YSc2In2N5 (Imm2) by MACE-MPA-0 (machine-learned potential) → polycrystalline shear wave velocity 4.090 km/s, Debye temperature (elastic) 577.4 K
ZrOsP (P31m), Se substituting for P (next to 6 Os and 3 Zr), 1 in 9 by DFT-LDA (remark: doubtful: it includes the strain energy of another functional's geometry) → substitution energy 2.2 eV
monoclinic Bi4Sb4S6Te5Se (Pm, No. 6) by SevenNet-0+D3(BJ) (machine-learned potential) → G_VRH 12.43 GPa, Hill Young's modulus E_H 33.95 GPa, max. Γ phonon freq. (computed cell) 248.7 cm^-1, ΔE_mix vs. Cm Bi2Sb2S3Se3 and Cm Bi2Sb2S3Te3 1.678 meV atom⁻¹
BeCo (Pm-3m), (110) surface, 3.6 Å film by rSCAN → density of states within about 0.2 eV of the Fermi energy 0.727 states/eV per atom, electron spin polarization in an energy window around E_F -49.12 %, largest atomic spin magnetic moment 1.408 μB
trigonal PdRb2C2 (P-3m1, No. 164), (11-20) slab, d_slab = 10.7 Å by DFT-LDA → E_vac − E_VBM 2.6 eV
monoclinic Sn3HfSe8 (P2/m, No. 10) by r2SCAN meta-GGA (remark: doubtful: the gap is so narrow that the bands may be crossed or inverted) → theoretical band-gap energy 0.1 eV
hexagonal Al2TeSe (P-6m2, No. 187) by GW (G₀W₀@PBE) → theoretical band-gap energy 1.6 eV
hexagonal Mg3Sr (P63/mmc, No. 194) by PBE+D3(BJ) (remark: doubtful: it includes the strain energy of another functional's geometry) → heat of formation 0.0 eV per atom
orthorhombic ZrHfCa2S6 (Pmc21, No. 26) by DFT (PBE) (remark: doubtful: it includes the strain energy of another functional's geometry) → ΔE_mix vs. Pnma CaZrS3 and Pnma CaHfS3 0.071 meV atom⁻¹
trigonal ZnMgO2 (P3m1, No. 156), (11-20) slab, d_slab = 4.9 Å by DFT (PBEsol) → E_vac − E_CBM 3.5 eV
BaMgGe (P4/nmm) by DFT (PBEsol) → a-axis lattice constant 4.633 Å, c-axis lattice parameter 7.812 Å, density ρ 4.640 g/cc, average nearest-neighbor distance ⟨d_NN⟩ 3.033 Å, minimum distance between any two atoms 2.833 Å [experiment: a = 4.64, c = 7.92 Å (diffraction), density 4.56 g/cm³ (anti-PbFCl type, from cell volume, X-ray)]
GeSi4C5 (Cm) by WC → theoretical band-gap energy 1.3 eV
tetragonal Fe2SeTe (P4/nmm, No. 129), freestanding sheet, 3-layer-thick film by PBE+D3(BJ) → density of states within about 0.2 eV of the Fermi energy 0.634 states/eV per atom, electron spin polarization in an energy window around E_F 18.35 %, largest atomic spin magnetic moment 1.851 μB
trigonal Pt2SSe2Te (P3m1, No. 156) by rev-vdW-DF2 → density of states within about 0.4 eV of the Fermi energy 0.303 states/eV per atom
sphalerite ZnTe by PET-OMat-S+D3(BJ) (machine-learned potential) → cell volume per atom 28 Å³ per atom [experiment: volume 28.22 Å³/atom (diffraction)]
VMoPt4 (C2/m) by DFT (PBE) → heat of formation -0.5 eV per atom
triclinic In2Al3BN6 (P1, No. 1) by r2SCAN meta-GGA → theoretical band-gap energy 2.7 eV
rhombohedral MoAsBr (R3m, No. 160), freestanding sheet, 2-layer-thick film by rev-vdW-DF2 (remark: doubtful) → work function 6.0 eV
trigonal Si3C (P3m1, No. 156), N_C center, 1 of 9 replaced by DFT-LDA (remark: doubtful: it includes the strain energy of another functional's geometry) → substitution energy -0.9 eV
monoclinic ZrHfS4 (Pc, No. 7) by r2SCAN meta-GGA → mean clamped-ion dielectric constant 10.36, directionally averaged long-wavelength refractive index 3.219
orthorhombic GeSiO4 (C2221, No. 20), (110) slab, d_slab = 5.1 Å by DFT-LDA → theoretical band-gap energy 4.6 eV
rhombohedral TaLi2PO6 (R3, No. 146), Ru_P center, 1 of 4 replaced by DFT (PBEsol) → a-axis lattice constant 4.956 Å, c-axis lattice parameter 12.94 Å, average bond length at the dopant site (6 nearest neighbors) 1.901 Å, volumetric strain based on volume per atom 3.340 %
CuAu-type BiLi by DFT (PBEsol) → a-axis lattice constant 3.330 Å, c-axis lattice parameter 4.165 Å, density ρ 7.762 g/cc, average nearest-neighbor distance ⟨d_NN⟩ 3.144 Å, minimum distance between any two atoms 3.144 Å [experiment: a = 3.361, c = 4.247 Å (α, tetragonal), density 7.43 g/cm³ (tetragonal, X-ray)]
monoclinic Al2Ga3PAs4 (Cm, No. 8) by DFT (PBE) → mean nearest-neighbour (NN) distance of gallium for a coordination number of 4 2.467 Å